C18H12BeN2O2S2 [Aea2, No. 41] by r2SCAN+rVV10 → formation enthalpy -0.17 eV per atom
LaS [P63/mmc] by r2SCAN+rVV10 → formation enthalpy -2.40 eV per atom; vs experiment: LaS (Fm-3m): formation enthalpy = -455 kJ/mol, or -2.36 eV/atom (298 K, thermochemical tables)
C3H9F5OSiTe [P21/c] by r2SCAN+rVV10 → formation enthalpy -0.96 eV per atom
CuRhS2 [R-3m, No. 166] by r²SCAN → formation enthalpy -0.46 eV per atom
Na2PrSmSe4 [P2/m, No. 10] by r2SCAN+rVV10 → formation enthalpy -1.96 eV per atom
C7H5NdO7S [P-1] by r2SCAN+rVV10 → formation enthalpy -1.04 eV per atom
Ti2Ni2Sn [P4/mbm, No. 127] by r²SCAN → formation enthalpy -0.47 eV per atom
BaAg3Sn [I4mm, No. 107] by r²SCAN → formation enthalpy -0.29 eV per atom
Y4Ru3Pd [P4/mmm, No. 123] by r²SCAN → formation enthalpy -0.48 eV per atom
LaPt2In5 [Immm] by r²SCAN → formation enthalpy -0.67 eV per atom
Zr2TiPdN [P4/mmm, No. 123] by r²SCAN → formation enthalpy -1.05 eV per atom
La2Rh3In [R-3m, No. 166] by r²SCAN → formation enthalpy -0.74 eV per atom
Hf2Ni6Al [P-3m1, No. 164] by r²SCAN → formation enthalpy -0.46 eV per atom
C10H8F5O4Re [P-1, No. 2] by r2SCAN+rVV10 → formation enthalpy -0.65 eV per atom
CaLa2Fe3O9 [Pnma, No. 62] by r2SCAN+U → formation enthalpy -2.64 eV per atom
YbSe4Cl6 [P-1, No. 2] by r2SCAN+rVV10 → formation enthalpy -0.96 eV per atom